Computed values

According to PBEsol, trigonal Y2Cu2GeSn [P3m1, no. 156] has a C33 of 127.4 GPa, a C44 of 74.07 GPa, an ab-plane unscreened plasma frequency of 2.385 eV, an orientation-averaged ρλ product of 60.82 10⁻¹⁶ Ω m², a ρλ perpendicular to the c-axis of 48.58 10⁻¹⁶ Ω m² and an isotropic Poisson ratio (VRH) of 0.236.
According to PBEsol, La3Y3Zn3Mg2Al [Imm2] has an average DOS within approximately ±0.4 eV of the Fermi level of 0.919 states/eV per atom.
At the HSE06 level, trigonal LaScNi2Sn2 intermetallic [P-3m1, no. 164] (shear strain of +0.75% between the [11-20] and [0001] directions) shows an average DOS within approximately ±0.2 eV of the Fermi level of 0.316 states/eV per atom, a strain-induced change in total energy of 0.172 meV atom⁻¹ and a τ of 0.359 GPa.
According to PBEsol, monoclinic Sc6Bi2SbS3 [C2/m, no. 12] has an atomic volume of 20.9 Å³ per atom.
According to PET-OMat-S (machine-learned potential), tetragonal Zn2ScSn intermetallic [P4/mmm, no. 123] has a Hill-averaged shear modulus GH of 38.28 GPa, a Hill-averaged Young's modulus of 96.10 GPa, a C11 of 118.5 GPa, a C12 of 60.73 GPa, a C13 of 28.15 GPa and a C33 of 120.5 GPa.
At the HISS level, VHf2S3Se3 [P3m1] shows a maximum spin magnetic moment on a single atom of 1.983 Bohr magnetons.
According to HSE06, Sc3AlGeO8 [Cm] has a theoretical energy gap of 5.21 eV.
As measured, ScN (Fm-3m) has a highest zone-centre phonon of 340.7 cm⁻¹ (film, spectroscopic ellipsometry). According to HSE06, hexagonal scandium nitride ScN [P-6m2, no. 187] (remark: without LO-TO splitting) has a highest Γ-point phonon frequency of 337 cm^-1.
According to r2SCAN, Ag2TlBiCl6 [R3] (+3% biaxial strain in the (0001) plane, other dimensions held) has a strain-induced change in total energy of 8.974 meV atom⁻¹ and an average in-plane stress (tensile positive) of 1.564 GPa.
At the rVV10 level, BaSb2Te4 [R-3m] (remark: without LO-TO splitting) shows a highest Γ-point phonon frequency of 153 cm^-1.
At the r2SCAN level, orthorhombic In2Al2NP3 [Amm2, no. 38] (-3% (001) biaxial strain) shows a lattice parameter a of 3.774 Å, a b lattice parameter of 7.407 Å, a lattice parameter c of 11.16 Å, a mass density of 4.159 g/cc, an avg. NN distance rNN of 2.202 Å and a shortest Al–neighbor distance in the first coordination shell of 1.936 Å.
According to r²SCAN+SOC, cubic Mg3NP [Pm-3m, no. 221] has a theoretical energy gap of 2.18 eV.
Measurements on MgTiO3 (R-3) find a volume of 10.25 Å³/atom (diffraction). At the PBEsol level, MgTiO3 [Cmc21] shows an atomic volume of 10.3 Å³ per atom.
Measurements on SrSi2 (P4332) find a volume of 23.26 Å³/atom (diffraction). At the r2SCAN level, trigonal strontium silicide SrSi2 [P-3m1, no. 164] shows an atomic volume of 23.5 Å³ per atom.
According to SevenNet-0 (machine-learned potential), tetragonal hafnium nickel copper silicide HfNiCuSi2 [I-4m2, no. 119] has an atomic volume of 13.9 Å³ per atom.
At the vdW-DF2 level, tetragonal CaMg2Ag2 intermetallic [I4/mmm, no. 139] (+2% (100) biaxial strain) (remark: without LO-TO splitting) shows a highest Γ-point phonon frequency of 254 cm^-1.